First-principles data

LAK predicts that ordered Ba0.5Sr0.5ZrO3 (P4/mmm) (12 GPa) has a computed band gap of 4.17 eV.
PBE gives ordered Mg0.5Zn0.5O (P3m1) (10 GPa) a lattice constant a of 3.209 Å, a lattice constant c of 10.27 Å, a density of 4.411 g/cm³ and a mean distance to the nearest neighbour of 1.949 Å.
As measured, AgZn (Pm-3m) has a volume of 15.72 Å³/atom (diffraction). PBE predicts that CsCl-type AgZn has a volume of 16.3 Å³/atom.
r2SCAN+rVV10 predicts that hcp copper has a density of states within about 0.2 eV of the Fermi level of 0.305 states/eV per atom and a mean Fermi velocity of 10.50 10⁵ m/s.
In the lab, ZrV2 (Fd-3m) shows a volume of 17.09 Å³/atom (diffraction). PET-OMAD-S (machine-learned potential) gives MgCu2-type ZrV2 a volume of 15.9 Å³/atom.
PBE+U gives EuRuSi (Pnma) a magnetic moment of 2.35 μB/atom.
PBE predicts that ordered SnS0.5Se0.5 (R-3m) (lattice fixed to that of Pb2SSe) has a mean distance to the nearest neighbour of 3.037 Å and a mean distance from the Sn site to its 6 nearest neighbours of 3.057 Å.
PBEsol gives SnGe2Te3 (P-3m1) (+1.5% uniaxial strain along [11-20]) a mean transverse strain of -0.393 %.
revPBE gives Sr2MnNiO6 (P4/mmm) a density of states within about 0.2 eV of the Fermi level of 0.732 states/eV per atom and a largest spin moment on one atom of 2.097 μB.
PBE0 gives MoSTe (R3m) (+3% biaxial strain parallel to (0001), zero out-of-plane strain) a computed band gap of 1.34 eV.
Experimentally, unstrained ZrSiS (P4/nmm) has a volume of 16.86 Å³/atom (diffraction). PBEsol predicts that ZrSiS (zirconium silicon sulfide) (P4/nmm) (+2.4% isotropic strain within the (001) plane) has a volume of 17.1 Å³/atom.
PBEsol predicts that YInN2 (R-3m) has a hole mass (harmonic mean over directions) of 0.616 m_e.
WC predicts that Mn3Ru3AsP2 (P-6) has a density of states within about 0.2 eV of the Fermi level of 0.548 states/eV per atom, a spin polarisation near the Fermi level of -11.07 % and a largest spin moment on one atom of 3.398 μB.
WC gives a free-standing 2D crystal of MoSSe (in-plane strain: +3%, biaxial) a hole mass (harmonic mean over directions) of 2.289 m_e, an energy relative to the unstrained cell of 23.84 meV/atom and a mean in-plane stress, positive in tension of 4.198 N/m.
PBEsol gives Co3NiSi4 (R3) (-4.5% uniaxial strain along [1-100]) a density of states within about 0.2 eV of the Fermi level of 0.399 states/eV per atom and a uniaxial stress, positive in tension of -15.71 GPa.
LDA predicts that RuIr3O8 (C2/m) has a volume of 10.3 Å³/atom.